Calculated properties

Compound & Symmetry & Case & Theory & Remark & Result & lab value \\
\hline
Ti4UN4 & I4/m & - & r²SCAN & - & mean surface energy of the equilibrium shape 1.28 J/m²; share of the equilibrium shape on its main form of face 70.3 %; flatness of the equilibrium shape 1; elongation of the equilibrium shape 1.18; formation energy of a 5 nm particle -1.432 eV per atom & - \\
NdPdSn & P-62m & interstitial H & BEEF-vdW & 4f moments left out & binding energy of one added H atom 0.20 eV; volume that one added H atom takes up 2.7 Å³; change of the cell's net moment with one H atom added 0.00 μB & - \\
AgNb26 & Im-3m & spin-unpolarized & r²SCAN & - & density 8.63 g/cm³; cohesive energy 6.27 eV/atom; states at Fermi level 1.243 per eV per atom & - \\
Zr15N16 & P-1 & - & r²SCAN & - & volume 12.3 Å³/atom & - \\
GaTi7F24 & P-1 & - & r2SCAN+U & - & magnetic moment 0.22 μB/atom & - \\
ordered GaAs0.75P0.25 & P-43m & - & r²SCAN & - & electronic permittivity by r2SCAN 10.95 & GaAs0.75P0.25 (alloy, F-43m): electronic permittivity = 10.291 (single crystal, 300 K, infrared optical measurement) \\
ZnNi3Ti2 & P-3m1 & - & r²SCAN & - & shear modulus 56 GPa; Young's modulus 152 GPa & - \\
GaV3C2(10-10) surface & P6_3/mmc & - & RPBE & - & adsorption energy of N by RPBE -0.57 eV & - \\
Ni7Mn(111) surface & P4/mmm & - & r²SCAN & - & surface energy 2.34 J/m2 & - \\
GaAg2BS4(101) surface & I-4 & - & r²SCAN & - & surface energy 0.36 J/m2 & - \\
Pd5FeAs & P4/mmm & - & r²SCAN & - & density 10.27 g/cm³; energy above competing phases -20 meV/atom; cohesive energy 4.31 eV/atom; states at Fermi level 0.26 per eV per atom & - \\
spinel V2AlO4(001) surface & Fd-3m & - & r²SCAN & - & adsorption energy of whole CH4 in r2SCAN -0.17 eV & - \\
AlZnAsSe(11-20) surface & R3m & - & r2SCAN+rVV10 & - & surface energy 0.77 J/m2 & - \\
hexagonal elpasolite AlNaCs2F6 & - & - & r²SCAN & - & density 4.37 g/cm³; energy above competing phases -28 meV/atom; cohesive energy 4.57 eV/atom & - \\
Ru2Ir3 & C2/c & (20-1) surface & the study of adsorption in BEEF-vdW (on RPBE's structures) & - & spread of the adsorption energy of H over BEEF-vdW's ensemble 0.10 eV; spread of the adsorption energy of S over BEEF-vdW's ensemble 0.22 eV; spread of the adsorption energy of H less that of S over BEEF-vdW's ensemble 0.18 eV & - \\
In2Mg6Sr & P4/mmm & - & r²SCAN & - & magnetic moment 0.00 μB/atom & - \\
Y2NiRh & Amm2 & - & r²SCAN & - & magnetic moment 0.00 μB/atom & - \\
Al7In24LuN32 & P1 & - & r2SCANh & - & volume 14.2 Å³/atom & - \\
Ca3CTe & Pm-3m & - & r²SCAN & - & elongation of the equilibrium shape 1; flatness of the equilibrium shape 1; share of the equilibrium shape on its main form of face 62 %; mean surface energy of the equilibrium shape 0.68 J/m²; formation energy of a 5 nm particle -0.560 eV per atom; sphericity of the equilibrium shape 0.91 & - \\
InNi8Pb7I8O48 & P1 & - & r²SCAN & the magnetic order is undecided & magnetic moment 0.10 μB/atom & - \\
Rh2MgGe(110) surface & Fm-3m & - & the study of adsorption in the RPA (on RPBE's orbitals and structures) & - & energy of CO on one atom less that at its best other site, in the RPA -0.20 eV & - \\
rock-salt strontium polonide & - & - & r2SCAN+rVV10 & - & bulk modulus 33 GPa & - \\
CsBa2Cr2F11 & I4/mmm & - & r2SCAN+U & - & volume 17.2 Å³/atom & volume = 17.24 Å³/atom (293 K, diffraction) \\
La2CuO4 & Cmce & (001) surface & r²SCAN & - & surface energy 1.00 J/m2 & - \\
Cu2SeCl & I-42d & - & r²SCAN & with most of the surface rearranged & share of the equilibrium shape on {001} 0.0 % & - \\
RhSiTe & Pbca & - & HSE06 & - & calculated least direct gap 0.89 eV; calculated band gap with spin-orbit coupling 0.64 eV & - \\
(NH4)2NaAlF6 & Fm-3m & (110) surface & r²SCAN & perhaps lowered by a distortion & surface energy 0.46 J/m2 & - \\
ZnCdGeS4 & I-4 & - & r²SCAN & - & energy of the cheapest swap of two unlike atoms 0.22 eV & - \\
IrY2O6 & P2_12_12_1 & - & r2SCAN, with faces that a learned potential relaxed and DFT didn't & - & formation energy of a 5 nm particle, from slabs that a learned potential relaxed and DFT didn't -2.372 eV per atom & - \\
SnGa2CdP4 & I-42m & - & HSEsol & - & calculated band gap 1.70 eV & - \\
Sc7SbS5 & Cmcm & - & r²SCAN & - & density 4.00 g/cm³; energy above competing phases 17 meV/atom; cohesive energy 5.32 eV/atom; states at Fermi level 0.64 per eV per atom & - \\
NbTlOBr4 & C2 & - & r2SCAN+rVV10 & - & bulk modulus 21 GPa & - \\